First-principles data

crystal & symmetry & system & method & remark & result & experimental value \\
\hline
ordered Si$_{3.5}$Ge$_{1.5}$C$_{2}$ & Imm2 & -3.6% biaxial strain in the (001) plane & DFT-LDA & - & electronic DOS in a window of about ±0.4 eV centered on the Fermi energy 0.165 states/eV per atom; average of the two in-plane principal stresses (tension taken as positive) -9.228 GPa & - \\
Ga$_{3}$B$_{5}$N$_{6}$P$_{2}$ & P3m1 & - & r2SCAN+rVV10 & - & V/N 13.4 Å^3/atom & - \\
cubic perovskite SrHfO$_{3}$ & - & - & GGA-PBEsol & - & softest optical mode frequency at q = 0 (negative if unstable) -33.84 cm-1; orientationally averaged electronic relative permittivity ε$_{r}$,∞ 4.432; directionally averaged long-wavelength refractive index 2.105; birefringence n$_{∥}$ − n$_{⊥}$ relative to the optic axis 0.000 & - \\
SnGeTe2 & R-3m & - & HSE06@PBE & - & calculated band gap 0.36 eV & - \\
CoIrRu$_{2}$CuAl$_{5}$ & Pm & - & GGA-PBE & - & electronic DOS in a window of about ±0.2 eV centered on the Fermi energy 0.312 states/eV per atom; spin polarisation in the vicinity of the Fermi level -1.12 %; maximum atom-resolved spin moment 0.232 μ_B & - \\
In$_{2}$Ga$_{3}$AlSb$_{6}$ & P3m1 & - & GGA-PBEsol & - & V/N 30.7 Å^3/atom & - \\
VO$_{2}$ & Pmc2$_{1}$ & +1.5% biaxial strain in the (001) plane & revTPSS & not the ground state & V/N 10.9 Å^3/atom & unstrained VO2 (P21/c): volume 9.84 Å³/atom (diffraction) \\
Re$_{3}$B & Cmcm & - & GGA-PBEsol & doubtful: it includes the strain energy of another functional's geometry & heat of formation -0.22 eV atom⁻¹ & - \\
Ca2TiSiO6 & P4/mmm & +1% uniaxial strain along [110], other dimensions held & GGA-PBE & - & calculated band gap 1.74 eV & - \\
GaAlNAs & Pmm2 & +1.5% uniaxial strain along [100] & r2SCAN meta-GGA & - & lattice parameter a 3.592 angstrom; unit-cell edge length b 3.616 angstrom; c lattice constant 4.967 angstrom; mass per unit volume 4.779 g/cm³; mean nearest-neighbour (NN) spacing 2.105 angstrom; shortest center-to-vertex distance in the As coordination polyhedron 2.351 angstrom & - \\
BiGaS$_{2}$Te & Imm2 & - & PBE0 & - & calculated direct gap E$_{g}$,dir 2.722 eV & - \\
GeBi$_{2}$Te$_{4}$ & - & two-dimensional crystal, +3% biaxial strain in its plane & PET-OMat-S (machine-learned potential) & - & softest optical mode frequency at q = 0 (negative if unstable) -48.59 cm-1 & - \\
α-CsSO$_{2}$F & - & -1% biaxial strain in the (001) plane & GGA-PBEsol & - & directional harmonic mean hole mass ⟨1/m$_{h}$*⟩⁻¹ 9.282 m₀; strain energy per atom 0.441 meV per atom; average of the two in-plane principal stresses (tension taken as positive) -0.240 GPa & - \\
Ag$_{2}$CuSn & Pm & - & PET-MAD-S 1.6 (machine-learned potential) & - & V/N 17.3 Å^3/atom & - \\
Pt2TaSi & Pmc21 & +1.5% uniaxial strain along [001] & GGA-PBE & - & longest center-to-vertex distance in the Pt coordination polyhedron 2.988 angstrom; mean lateral strain ε$_{lat}$ -0.309 % & - \\
AgCu$_{3}$O$_{2}$ & R-3m & at 8 GPa & GGA-PBEsol & - & softest optical mode frequency at q = 0 (negative if unstable) 67.01 cm-1 & - \\
PbSrZr$_{2}$O$_{6}$ & P4mm & - & DFT-LDA & - & calculated direct gap E$_{g}$,dir 3.199 eV & - \\
rock salt NaCl & Fm-3m & - & DFT-LDA & - & V/N 20.6 Å^3/atom & volume 22.43 Å³/atom (diffraction) \\
hcp Pt & - & - & r2SCAN meta-GGA & - & V/N 15.5 Å^3/atom & Pt (Fm-3m): volume 15.09 Å³/atom (diffraction) \\
TiOF$_{2}$ & P4/mmm & at 4.5 GPa & DFT-LDA & - & calculated band gap 2.05 eV & TiOF2 (cubic, Pm-3m) at ambient pressure: band gap 2.97 eV (powder, UV-Vis diffuse reflectance) \\
BaB$_{2}$ZrO$_{6}$ & R-3 & -3% biaxial strain in the (0001) plane, other dimensions held & PW91 & doubtful & CBM effective mass 2.01 m₀ & - \\
ordered Co$_{2}$Si$_{0.25}$Ge$_{0.75}$ & Imm2 & at 4 GPa & DFT-LDA & - & electronic DOS in a window of about ±0.4 eV centered on the Fermi energy 1.133 states/eV per atom & - \\
NbW$_{2}$CN$_{2}$ & P3m1 & - & PET-OMat-S (machine-learned potential) & - & softest optical mode frequency at q = 0 (negative if unstable) 103.4 cm-1 & - \\
MgLaGa & P-62m & - & GGA-PBEsol & - & calculated band gap 0.00 eV & - \\